Calculated properties

r2SCAN gives ScCoZn (space group Imma) a lowest optical phonon at the zone centre (negative if imaginary) of 76.19 cm⁻¹.
PBEsol predicts that ScZrN2 (space group P4/mmm) (-1.5% uniaxial strain along [110], other dimensions held) has a density of states within about 0.2 eV of the Fermi level of 0.214 states/eV per atom, a mean Fermi velocity of 8.961 10⁵ m/s, an energy relative to the unstrained cell of 4.451 meV/atom and a uniaxial stress, positive in tension of -8.517 GPa.
PET-MAD-S 1.6 (machine-learned potential) gives Li4OBr2 (space group I4/mmm) a volume of 15 Å³/atom.
PBEsol predicts that Ba2AlTaO6 (space group Fm-3m) has a calculated smallest direct gap of 3.654 eV.
HISS predicts that PtNi (space group R-3m) has a volume of 14 Å³/atom.
WC predicts that BaSrCa2O2S2 (space group P3m1) (on the lattice of BaSrCd2O2S2) has a calculated smallest direct gap of 3.417 eV.
LDA predicts that Sc2GaN3 (space group C2/c) has a volume of 10 Å³/atom.
r2SCAN gives Sr3PdAs4 (space group Immm) (under biaxial strain of +1.2% in the (001) plane) (remark: without LO-TO splitting) a highest zone-center phonon of 228 cm-1.
r2SCAN predicts that La2PdSi3 (space group Pmm2) (under biaxial strain of +3% in the (001) plane) has a density of states within about 0.2 eV of the Fermi level of 0.402 states/eV per atom, an energy relative to the unstrained cell of 19.90 meV/atom and a mean in-plane stress, positive in tension of 4.560 GPa.
r2SCAN predicts that Au5Ag (space group P4/mmm) (remark: doubtful) has a density of states within about 0.2 eV of the Fermi level of 0.240 states/eV per atom.
SevenNet-0 (machine-learned potential) gives HfRhPdSn (space group F-43m) (cell parameters taken from HfRhNiSn) a lowest optical phonon at the zone centre (negative if imaginary) of 77.81 cm⁻¹.
PET-OMat-S (machine-learned potential) gives Ni5SiAs (space group P4/mmm) (uniaxial strain ∥ [001]: +1%, transverse dimensions constant) (remark: without LO-TO splitting) a highest zone-center phonon of 309 cm-1.
r2SCAN+D3(BJ)-ATM predicts that Ba2ScAgO4 (space group P4/mmm) has a lowest optical phonon at the zone centre (negative if imaginary) of 80.40 cm⁻¹, a mean electronic relative permittivity of 4.493, a long-wavelength refractive index (mean over directions) of 2.120 and a birefringence (extraordinary less ordinary index) of 0.073.
HSE06 predicts that Cs2KRbTe2 (space group P-4m2) has a volume of 55 Å³/atom.
MACE-MPA-0 (machine-learned potential) gives Ba2ScO3 (space group Immm) (-0.75% uniaxial strain parallel to [001]) (remark: without LO-TO splitting) a highest zone-center phonon of 396 cm-1.
r2SCAN+D3(BJ) gives BiSbTe3 (space group P2/m) a hole mass (harmonic mean over directions) of 0.129 m_e, a highest zone-centre vibration of the computed cell of 161.8 cm⁻¹ and an energy of mixing from Sb2Te3 and Bi2Te3 in the R-3m structure of 2.220 meV/atom. As measured, BiSbTe3 (R-3m) has a hole mass of 0.14 m_e (single crystal, cyclotron mass, field normal to sample surface, p-type metallic sample, Shubnikov-de Haas oscillations).
PBEsol predicts that BeZn2S2Se (space group P3m1) has a static dielectric constant of 9.
PBEsol predicts that MgScIrGe (space group F-43m) has a lowest optical phonon at the zone centre (negative if imaginary) of 122.7 cm⁻¹, a mean lattice thermal conductivity at 300 K of 3.243 W/(m K) and a mean lattice thermal conductivity at 300 K with a single isotope of each element of 3.272 W/(m K).
PET-OMat-S (machine-learned potential) predicts that Li4Ge4As3P (space group R3m) has an elastic constant C44 of 16.68 GPa, a highest zone-centre vibration of the computed cell of 309.7 cm⁻¹, a Poisson's ratio (Hill average) of 0.221, a longitudinal speed of sound in a polycrystal of 3.991 km/s, a transverse speed of sound in a polycrystal of 2.388 km/s and an elastic Debye temperature of 289.9 K.
HSE06 gives Hg4MgS4Te (space group Imm2) a formation energy of -0.5 eV/atom.
HSE06+D3(BJ) gives Zr3SSe5 (space group P3m1) (at a pressure of 4 GPa) a calculated band gap of 0.2 eV.
PET-MAD-S 1.6 (machine-learned potential) gives Rb2CaCl4 (space group I4/mmm) a lowest optical phonon at the zone centre (negative if imaginary) of 24.06 cm⁻¹.
LDA gives LaAgGa2Al (space group Imm2) a formation energy of -0.5 eV/atom.
MACE-MPA-0+D3(BJ) (machine-learned potential) predicts that SrCuP (space group F-43m) has a volume of 22 Å³/atom.
MACE-MPA-0 (machine-learned potential) predicts that In2TeSe (space group P4mm) has a lowest optical phonon at the zone centre (negative if imaginary) of 28.57 cm⁻¹.
PBEsol gives Al2Nb4MoW5 (space group Cm) a longitudinal speed of sound in a polycrystal of 5.117 km/s, a transverse speed of sound in a polycrystal of 2.424 km/s and an elastic Debye temperature of 321.9 K.
GW (G0W0@HSE06) predicts that SrCaAuAs (space group F-43m) (cell parameters taken from SrCaAuSb) has a calculated smallest direct gap of 0.714 eV.
PBEsol gives HgGeF6 (space group R-3) a volume of 14 Å³/atom.
r2SCAN+SOC gives rock-salt lanthanum monosulphide a volume of 26 Å³/atom. When it is measured, the volume is 25.08 Å³/atom (diffraction).
PBEsol predicts that Sr2ZnO2ClBr (space group I4mm) has a calculated smallest direct gap of 3.346 eV.
HSE06 predicts that Zr2Al (space group P-62m) has a formation energy of -0.3 eV/atom.
LDA predicts that Sr3ZnO4 (space group Cmmm) has a formation energy of -2.6 eV/atom.